DFT results

According to rSCAN, a Zr-for-Ta substitution (ZrTa) in cubic Laves phase Co2Ta (1 in every 8 substituted) (remark: doubtful: it includes the strain energy of another functional's geometry) has a substitution energy of -0.10 eV.

According to LDA (VWN), the (111) facet of Pd (Fm-3m, cubic) (13.4 Å thick layer) has a density of states within about 0.2 eV of the Fermi level of 2.185 states/eV per atom.

At the PBE level, a neutral S-on-W antisite (SW) in TiWS2Te2 (P-6m2, hexagonal) (24 atoms/cell) shows a density of states within about 0.4 eV of the Fermi level of 0.533 states/eV per atom, a spin polarisation near the Fermi level of 16.56 %, a net spin moment of the cell of 1.402 μB and a largest spin moment on one atom of 0.472 μB.

According to MACE-MPA-0 (machine-learned potential), ordered TiGe0.5Si1.5 (C2, monoclinic) has a volume of 14.5 Å³/atom.

At the RPBE level, the (11-20) facet of ordered Ta0.5Nb0.5C (P-6m2, hexagonal) (9.1 Å thick layer) shows a work function of 3.43 eV.

At the PBEsol level, rock-salt LiCl (Fm-3m) shows a lattice constant a of 5.063 Å, a density of 2.169 g/cm³, a mean distance to the nearest neighbour of 2.532 Å and a mean distance from Cl to its 6 nearest neighbours of 2.532 Å. In experiments on LiCl (Fm-3m), a = 5.17 Å (rock salt, X-ray diffraction) and the density is 2.07 g/cm³ (rock-salt).

According to PBE, a neutral Cl vacancy (5-fold site) in Li2MnCl4 (Fmmm) (28-atom cell, from the pure elements) has a formation energy of 4.03 eV.

At the SevenNet-l3i5 (machine-learned potential) level, MnP-type MoAs shows a formation energy of -0.27 eV/atom.

According to PBEsol, the (010) surface of PtNiSi2 (Pmc21) (17.3 Å film) has a surface energy of 2.33 J/m2.

According to optB86b-vdW, the (11-20) facet of Si2CGe (R3m, rhombohedral) (6.9 Å thick layer) has a density of states within about 0.2 eV of the Fermi level of 0.289 states/eV per atom.

According to LAK, the (110) facet of SnSSe (Imma, orthorhombic) (8.0 Å thick layer) (remark: doubtful: it includes the strain energy of another functional's geometry) has a surface energy of 0.30 J/m2.

At the PBE level, the (111) facet of cuprite Cu2O (9.9 Å thick layer) shows a mean distance to the nearest neighbour of 1.858 Å, a distance between the film's outermost nuclei of 8.848 Å and a shortest distance between two atoms of 1.830 Å.

According to HSEsol, cubic antiperovskite Na3OCl has a calculated widest gap near the Fermi level of 3.570 eV and a calculated gap between filled and empty levels of 3.570 eV.

According to RPBE, a (110) film of Li (about 10 Å thick) has a density of states within about 0.2 eV of the Fermi level of 0.487 states/eV per atom.

According to PBE, the (101) facet of IrCoSi4 (P4/mmm, tetragonal) (12.8 Å thick layer) has a density of states within about 0.2 eV of the Fermi level of 0.348 states/eV per atom.

At the LDA level, a neutral native N interstitial (N_i) in Nb2Li16N8O (R-3, rhombohedral) (supercell size: 27 atoms, reference: pure elements) (remark: doubtful: it includes the strain energy of another functional's geometry) shows a formation energy of 1.13 eV.

According to PET-MAD-S 1.6 (machine-learned potential), Sc (Fm-3m) has a bulk modulus of 45 GPa. Experimentally, Sc (P63/mmc) has a bulk modulus of 56.6 GPa (CRC Handbook value).

According to PET-MAD-S 1.6+D3(BJ) (machine-learned potential), TiHf2Si3C6 (Cm, monoclinic) has a formation energy of -0.17 eV/atom.

According to r²SCAN, a neutral Lu monovacancy (VLu) (site 2 of 2) in ordered LuTa0.5Nb0.5O4 (P2, monoclinic) (24 atoms/cell) has a calculated widest gap near the Fermi level of 2.825 eV and a calculated gap between filled and empty levels of 0.621 eV.

At the r²SCAN level, a neutral Nb monovacancy (VNb) in MoNbN2 (P-6m2, hexagonal) (supercell size: 48 atoms, reference: pure elements) shows a formation energy of 0.30 eV.

At the LDA level, a neutral Se-on-Ga antisite (SeGa) in a sheet of GaSe (64 atoms/cell) (remark: doubtful) shows an ionization energy of 5.57 eV.

According to PBEsol, a neutral Ta-on-Mo antisite (TaMo) in MoWTaP3 (P3m1, trigonal) (24 atoms/cell) has a mean outward shift of the defect site's first shell of neighbours of 0.024 Å and a largest shift of a host atom of 0.025 Å.

At the PBEsol+D3 level, the (11-20) facet of ordered Mg0.5Zn0.5O (P3m1, trigonal) (4.9 Å thick layer) shows a calculated band gap of 2.25 eV. In the lab, Mg0.5Zn0.5O (alloy, P63mc) shows a band gap of 4.5 eV (film).

At the PBE level, AlTiO3 (R-3, rhombohedral) shows a lattice constant a of 4.934 Å and a lattice constant c of 13.88 Å.

At the PBEsol level, the (11-20) surface of CuNbO3 (R-3c) (7.7 Å film) shows an ionization energy of 5.62 eV.

At the SevenNet-l3i5 (machine-learned potential) level, CdScMgSr (P4mm, tetragonal) shows a shear modulus (Hill average) of 14.22 GPa, a Young's modulus (Hill average) of 37.54 GPa, an elastic constant C11 of 42.95 GPa, an elastic constant C12 of 31.54 GPa, an elastic constant C13 of 28.15 GPa and an elastic constant C33 of 50.40 GPa.

At the PET-OMAD-S (machine-learned potential) level, a 2D sheet of Pb2CdBr6 (remark: doubtful: the cell and its end members may not have kept one structure) shows an energy of mixing from PbBr2 and CdBr2 as such sheets of 6.697 meV/atom.

According to RPBE, the (0001) facet of corundum-type Ti2O3 (R-3c, rhombohedral) (4.6 Å thick layer) has a density of states within about 0.2 eV of the Fermi level of 0.694 states/eV per atom.

At the HSE06 level, the (100) surface of Mg5S3Te2 (I-4m2) (6.4 Å film) shows an ionization energy of 5.74 eV.

At the LDA level, the (110) surface of NiCuAl2 (P4/mmm) (4.1 Å film) shows a surface energy of 1.79 J/m2.

At the LDA level, a 2D sheet of romarchite (SnO) (2-layer stack) shows an electron affinity of 3.72 eV. When SnO (P4/nmm) is measured, the electron affinity is 3.8 eV (printed film about 4 nm thick, UPS).

According to r²SCAN+D3(BJ), a Si-for-Ga substitution (SiGa) (site 2 of 4) in ordered In0.375Ga0.5Al0.125P (Pm, monoclinic) (1 in every 8 substituted) (remark: doubtful: it includes the strain energy of another functional's geometry) has a substitution energy of 1.56 eV.